Simulation summary

| Crystal | Symmetry | Functional | Volume in the random-phase approximation [Å^3/atom] | measured |
|---|---|---|---|---|
| BiInO3 (bismuth indate) | P-1, no. 2 | the RPA on the volume (on r2SCAN's orbitals) | 14.57 | BiInO3 (Pna21): volume = 13.99 Å³/atom (diffraction) |
| (H3O)LiSO4 | Pna2_1, no. 33 | the RPA on the volume (on r2SCAN's orbitals) | 9.81 | - |
| Li5AsO | C2/c | the RPA on the volume (on r2SCAN's orbitals) | 12.45 | - |
| SrNi2H6 | P6/mmm, no. 191 | the RPA on the volume (on r2SCAN's orbitals) | 8.53 | - |
| SrCaThPo4 | P2/m, no. 10 | the RPA on the volume (on r2SCAN's orbitals) | 40.41 | - |
| Si3O4N2H2 | I-42m, no. 121 | the RPA on the volume (on r2SCAN's orbitals) | 14.90 | - |
| B28C3 | P1, no. 1 | the RPA on the volume (on r2SCAN's orbitals) | 7.22 | - |
| Na5LiB6O12 | C2, no. 5 | the RPA on the volume (on PBEsol's orbitals) | 8.28 | - |
| sulvanite-type copper tantalum selenide | P-43m, no. 215 | the RPA on the volume (on r2SCAN's orbitals) | 22.45 | - |
| CsAgI2 | Cmcm, no. 63 | the RPA on the volume (on r2SCAN's orbitals) | 39.93 | - |
| alpha-Na2PtO3 | C2/c, no. 15 | the RPA on the volume (on PBEsol's orbitals) | 11.31 | volume = 11.23 Å³/atom (diffraction) |
| Cs2PtI4Cl2 | P4_2/mnm, no. 136 | the RPA on the volume (on r2SCAN's orbitals) | 37.52 | - |
| PaFe2 | Fd-3m, no. 227 | the RPA on the volume (on r2SCAN's orbitals) | 15.31 | - |
| NaV3O6 | P6_3/m, no. 176 | the RPA on the volume (on r2SCAN's orbitals) | 10.63 | - |
| LaTh4N5 | I4/m, no. 87 | the RPA on the volume (on r2SCAN's orbitals) | 17.35 | - |
| SrB2O3(OH)2 | P2_1/c, no. 14 | the RPA on the volume (on r2SCAN's orbitals) | 8.78 | - |